| formula | space group | case | observed | theory | remark | result |
|---|---|---|---|---|---|---|
| IrCuIn2 | P4/mmm | - | - | optB88-vdW | - | electronic density of states near the Fermi level (within about 0.2 eV) 0.533 states/eV per atom; avg. Fermi velocity v_F 4.432 10⁵ m/s |
| NbRh | P4/mmm, no. 123 | - | - | LAK | - | electronic density of states near the Fermi level (within about 0.2 eV) 0.828 states/eV per atom; avg. Fermi velocity v_F 6.080 10⁵ m/s |
| TiTaRuAl | P4mm, no. 99 | - | - | DFT-PBE | - | electronic density of states near the Fermi level (within about 0.2 eV) 1.135 states/eV per atom; avg. Fermi velocity v_F 2.434 10⁵ m/s |
| MgCu2 | P6/mmm, no. 191 | - | MgCu2 (Fd-3m): shear modulus 36 GPa (Voigt average from measured stiffnesses) | DFT-r2SCAN | - | electronic density of states near the Fermi level (within about 0.2 eV) 0.326 states/eV per atom; avg. Fermi velocity v_F 10.66 10⁵ m/s; G_H 40.61 GPa; VRH Young's modulus 106.3 GPa; second-order elastic constant C11 181.4 GPa; second-order elastic constant C12 85.53 GPa |
| yttrium nickel borocarbide | I4/mmm, no. 139 | (001) plane strained biaxially by -2% | unstrained YNi2B2C (I4/mmm): plasma energy 4.25 eV (by reflectance and electron energy loss), plasma energy 4.25 eV (reflectance and EELS) | DFT-PBEsol | - | electronic density of states near the Fermi level (within about 0.2 eV) 0.482 states/eV per atom; isotropically averaged Drude plasma energy 4.708 eV; in-plane Drude plasma frequency 4.746 eV; ω_p ∥ c 4.631 eV; bulk resistivity × MFP, directional mean 9.765 10⁻¹⁶ Ω m²; basal-plane ρλ 9.791 10⁻¹⁶ Ω m² |
| hexagonal niobium diboride | - | - | - | DFT-PBEsol | - | electronic density of states near the Fermi level (within about 0.2 eV) 0.335 states/eV per atom; avg. Fermi velocity v_F 8.300 10⁵ m/s; isotropically averaged Drude plasma energy 8.523 eV; in-plane Drude plasma frequency 8.414 eV; ω_p ∥ c 8.738 eV; bulk resistivity × MFP, directional mean 6.014 10⁻¹⁶ Ω m² |
| Ag2CuAl | I-4m2, no. 119 | - | - | DFT-PBEsol | - | electronic density of states near the Fermi level (within about 0.2 eV) 0.299 states/eV per atom; second-order elastic constant C11 134.5 GPa; second-order elastic constant C12 144.1 GPa; second-order elastic constant C13 107.2 GPa; second-order elastic constant C33 170.6 GPa; second-order elastic constant C44 56.46 GPa |
| TiAl3-type TaGa3 | - | - | - | WC | - | electronic density of states near the Fermi level (within about 0.2 eV) 0.194 states/eV per atom |
| LaZn | Pm-3m, no. 221 | under an applied pressure of 2 GPa | - | DFT-PBEsol | - | electronic density of states near the Fermi level (within about 0.2 eV) 0.976 states/eV per atom; avg. Fermi velocity v_F 4.485 10⁵ m/s; G_H 27.87 GPa; VRH Young's modulus 72.57 GPa; second-order elastic constant C11 80.18 GPa; second-order elastic constant C12 51.43 GPa |
| TaW | P4/nmm, no. 129 | - | - | DFT (LDA) | - | electronic density of states near the Fermi level (within about 0.2 eV) 0.591 states/eV per atom; avg. Fermi velocity v_F 7.354 10⁵ m/s |
| WNbC | R3m, no. 160 | - | - | PW91 | - | electronic density of states near the Fermi level (within about 0.2 eV) 0.593 states/eV per atom; avg. Fermi velocity v_F 5.042 10⁵ m/s |
| TiTaW2 | P4mm, no. 99 | - | - | DFT-r2SCAN | - | electronic density of states near the Fermi level (within about 0.2 eV) 1.097 states/eV per atom; avg. Fermi velocity v_F 4.290 10⁵ m/s; isotropically averaged Drude plasma energy 6.400 eV; in-plane Drude plasma frequency 6.876 eV; ω_p ∥ c 5.322 eV; bulk resistivity × MFP, directional mean 6.134 10⁻¹⁶ Ω m² |
| γ-magnesium silver antimonide | - | under an applied pressure of 6 GPa | MgAgSb (I-4c2): Young's modulus 55 GPa (polycrystal, nanostructure, indentation) | DFT-PBEsol | - | electronic density of states near the Fermi level (within about 0.2 eV) 0.143 states/eV per atom; G_H 25.96 GPa; VRH Young's modulus 71.37 GPa; second-order elastic constant C11 113.3 GPa; second-order elastic constant C12 85.87 GPa; second-order elastic constant C44 39.74 GPa |
| ScCo2Si2 | I4/mmm | - | - | WC | - | electronic density of states near the Fermi level (within about 0.2 eV) 0.502 states/eV per atom |
| rhombohedral Sb | R-3m | -2.25% biaxial strain in the (10-10) plane, other dimensions held | - | DFT-PBEsol | doubtful: the k-mesh, or the interpolation on it, may be too coarse | electronic density of states near the Fermi level (within about 0.2 eV) 0.124 states/eV per atom |
| LaAl2Sb2 | P-3m1, no. 164 | cell parameters taken from LaAl2Ge2 | - | WC | - | electronic density of states near the Fermi level (within about 0.2 eV) 0.599 states/eV per atom |
| Y2C | R-3m | +3% uniaxial strain along [0001], other dimensions held | - | DFT-PBEsol | - | electronic density of states near the Fermi level (within about 0.2 eV) 0.916 states/eV per atom; avg. Fermi velocity v_F 2.408 10⁵ m/s; isotropically averaged Drude plasma energy 2.676 eV; in-plane Drude plasma frequency 3.060 eV; ω_p ∥ c 1.663 eV; bulk resistivity × MFP, directional mean 17.89 10⁻¹⁶ Ω m² |
| NbZr2CN2 | P3m1, no. 156 | - | - | DFT-PBEsol | - | electronic density of states near the Fermi level (within about 0.2 eV) 0.311 states/eV per atom; G_H 175.9 GPa; VRH Young's modulus 435.7 GPa; second-order elastic constant C11 500.7 GPa; second-order elastic constant C12 143.4 GPa; second-order elastic constant C13 186.8 GPa |
| PtAl4 | I4/mmm, no. 139 | - | - | DFT-PBE | - | electronic density of states near the Fermi level (within about 0.2 eV) 0.388 states/eV per atom |
| ZrTaCN | P4/mmm, no. 123 | - | - | DFT (LDA) | - | electronic density of states near the Fermi level (within about 0.2 eV) 0.317 states/eV per atom; avg. Fermi velocity v_F 8.952 10⁵ m/s; G_H 204.7 GPa; VRH Young's modulus 505.6 GPa; second-order elastic constant C11 593.2 GPa; second-order elastic constant C12 262.2 GPa |
| Cu3AsS4 | I-42m | - | - | DFT-r2SCAN | doubtful | electronic density of states near the Fermi level (within about 0.2 eV) 0.065 states/eV per atom |
| D022 niobium trialuminide | - | - | - | DFT-PBE | - | electronic density of states near the Fermi level (within about 0.2 eV) 0.132 states/eV per atom |
| TaNi2 | I4/mmm | +2% uniaxial strain along [110] | - | DFT-PBEsol | - | electronic density of states near the Fermi level (within about 0.2 eV) 0.434 states/eV per atom; avg. Fermi velocity v_F 4.196 10⁵ m/s; isotropically averaged Drude plasma energy 4.233 eV; bulk resistivity × MFP, directional mean 13.00 10⁻¹⁶ Ω m²; strain energy 5.563 meV atom⁻¹; uniaxial normal stress (compression negative) 6.841 GPa |
| TiWMoAl | F-43m, no. 216 | - | - | AM05 | - | electronic density of states near the Fermi level (within about 0.2 eV) 1.031 states/eV per atom; avg. Fermi velocity v_F 2.520 10⁵ m/s |